Q: What does the RPA on formation and cohesion (on PBEsol's orbitals) give for Pd2In3 in P-3m1 (remark: from fcc In)?
A: The RPA energy of formation ΔEf is -0.54 eV atom⁻¹.
In the lab, it shows a formation enthalpy of -0.5724 eV/atom (powder, 320 K, tin solution calorimetry).

Q: What does HSE06 give for K2BaSnTe4 in I-42m?
A: The calculated bandgap energy is 1.64 eV.

Q: What does r²SCAN give for huntite-type GdAl3(BO3)4?
A: The mean atomic volume is 9.1 Å^3/atom.
Experiment gives GdAl3(BO3)4 (R32) a volume of 9.06 Å³/atom (diffraction).

Q: What does r2SCAN+rVV10 give for AgTaS3 in Cmcm?
A: The mass per unit volume is 6.97 g cm⁻³, the decomposition energy ΔEd (compound minus competing phases) is -29 meV per atom, the atomization energy per atom is 4.96 eV atom⁻¹ and the DOS at EF is 0.02 per eV per atom.
When AgTaS3 (phase not stated) is measured, the density is 6.82 g/cm³ (orthorhombic, layered).

Q: What does r²SCAN give for K2TcO4 in I4/mmm?
A: The mass per unit volume is 3.93 g cm⁻³, the decomposition energy ΔEd (compound minus competing phases) is 79 meV per atom and the atomization energy per atom is 4.53 eV atom⁻¹.

Task: estimate the r2SCAN+rVV10 result for Na2Fe2OS2 in I4/mmm.
Answer: heat of formation -1.10 eV atom⁻¹

Task: estimate the a fit to the RPA's screening (on r2SCAN's bands) result for Cs2SbBrCl4 in Cm.
Answer: screening wave vector 1.20 Å⁻¹

Task: estimate the r2SCAN+U result for Cs4Cr3Cl12 in Cm.
Answer: calculated bandgap energy 0.96 eV

Q: What does r²SCAN give for RbKTc2Cl6 in Fm-3m?
A: The magnetic moment per atom is 1.00 μB/atom.

Task: estimate the r2SCAN+rVV10 result for Ba2TbO3I in P4/nmm.
Answer: incompressibility 45 GPa

Task: estimate the DD-r2SCANH with spin-orbit coupling result for Sr2PdO3 in Immm.
Answer: calculated bandgap energy 2.52 eV

Task: estimate the r²SCAN result for CrAlSi in P4/nmm.
Answer: heat of formation -0.19 eV atom⁻¹

Q: What does r²SCAN give for Mn2Pd3Ag15 in R-3m?
A: The calculated bandgap energy is 0.00 eV.

Task: estimate the r²SCAN result for Hf2IrGe in P21/m.
Answer: magnetic moment per atom 0.00 μB/atom

Q: What does r²SCAN give for ThIrGe in Pnma?
A: The heat of formation is -0.97 eV atom⁻¹.

Task: estimate the r2SCAN+rVV10 result for GaSBr in P3m1.
Answer: calculated offset of the lowest direct gap above the band gap Eg in a free-standing single layer 0.00 eV, single-layer E_vac − E_VBM (E_vac − EF for a metal) 6.18 eV, vacuum-level shift from one side of a freestanding layer to the other 0.77 eV, calculated bandgap difference ΔEg (isolated layer minus bulk crystal) 0.23 eV and net sheet magnetisation of a free-standing layer 0 μB per nm²

Q: What does r²SCAN give for MnFe2Se4 in I222?
A: The heat of formation is -0.53 eV atom⁻¹.

Q: What does r²SCAN give for Ru2B3 in P63/mmc?
A: The calculated bandgap energy is 0.00 eV.

Task: estimate the HSE06 result for Cu2TiO3 in C2/m.
Answer: calculated Eg^dir 2.30 eV, mass per unit volume 5.31 g cm⁻³ and decomposition energy ΔEd (compound minus competing phases) 62 meV per atom

Task: estimate the r²SCAN result for Zr4CrSi3 in I4/mcm.
Answer: mass per unit volume 5.88 g cm⁻³, decomposition energy ΔEd (compound minus competing phases) 81 meV per atom, atomization energy per atom 5.78 eV atom⁻¹ and DOS at EF 0.51 per eV per atom

Task: estimate the r²SCAN result for Na2AcIn in Fm-3m.
Answer: calculated bandgap energy 0.00 eV

Task: estimate the r²SCAN result for Zn2GaGe2As5 in C2.
Answer: mean atomic volume 22.6 Å^3/atom

Q: What does HSE06 give for LiSbS2 in C2/c?
A: The calculated bandgap energy is 0.63 eV.

Task: estimate the r2SCAN+rVV10 result for MgRuSn4 in I4/mcm.
Answer: magnetic moment per atom 0.00 μB/atom

Task: estimate the r²SCAN result for BaCuAuO4 in C2/m.
Answer: heat of formation -1.27 eV atom⁻¹

Task: estimate the r²SCAN result for SiPN3 in C2/m.
Answer: incompressibility 292 GPa

Q: What does r²SCAN give for LaMnGa in P4/nmm?
A: The mass per unit volume is 6.17 g cm⁻³, the atomization energy per atom is 3.80 eV atom⁻¹ and the DOS at EF is 0.417 per eV per atom.

Task: estimate the r2SCAN+rVV10 result for hexagonal Li2O2 in P63/mmc.
Answer: mass per unit volume 2.42 g cm⁻³, decomposition energy ΔEd (compound minus competing phases) -45 meV per atom and atomization energy per atom 3.80 eV atom⁻¹
When it is measured, the density is 2.26 g/cm³.

Q: What does PBE give for Ti6AlSn in P-6m2?
A: The calculated bandgap energy is 0.00 eV.

Task: estimate the r²SCAN result for SrSc2ThO6 in P4/nbm.
Answer: magnetic moment per atom 0.00 μB/atom

Q: What does r2SCAN+rVV10 give for BaBiF6 in P-1?
A: The magnetic moment per atom is 0.00 μB/atom.

Task: estimate the r²SCAN result for ZnFe4S5 in P4/n.
Answer: mass per unit volume 3.72 g cm⁻³ and atomization energy per atom 4.02 eV atom⁻¹